At the r²SCAN+U level, Sr$_3$Mn$_3$Mo$_2$O$_{12}$ (P1) shows a mean atomic volume of 12.4 Å³/atom.

According to r2SCAN, AlPO$_4$ (Cc) has a mean atomic volume of 15.6 Å³/atom. Experiment gives AlPO4 (P3121) a volume of 12.89 Å³/atom (diffraction).

According to PBEsol+DMFT at 600 K with a fixed double counting, paramagnetic, ThMn$_2$AlGe (I4mm) (double counting: fixed, kelvin: 600) has a band gap of the paramagnetic state from DMFT of 0.0 eV, a largest long-lived local moment of the paramagnet along a single axis from dynamical mean-field theory of 3.2 Bohr magnetons and a maximum root-mean-square z component of the instantaneous local moment in DMFT of 3.44 Bohr magnetons.

According to HSE06, Cs$_4$MoO$_4$(O$_2$) (C2) has a calculated direct gap E$_g$^dir of 2.53 eV.

According to r2SCAN, NaVH$_4$ (P$\bar{6}$) has a theoretical density of 2.60 g/cm^3, a decomposition energy (negative if stable) of 59 meV atom⁻¹ and a cohesive energy E$_c$ of 2.69 eV per atom.

According to HSEsol, ZrS$_4$ (P4/nbm) has a formation energy from the elements of -1.04 eV per atom.

According to r²SCAN+rVV10, KNa$_2$In$_2$Bi$_3$ (Cmcm) has a theoretical density of 6.04 g/cm^3, a decomposition energy (negative if stable) of 47 meV atom⁻¹, a cohesive energy E$_c$ of 2.34 eV per atom and a total DOS at the Fermi energy of 0.09 per eV per atom.

According to optB86b-vdW, ordered Bi$_2$Te$_{0.5}$Se$_{2.5}$ (Pm) has a net spin moment of 0.00 μB/atom.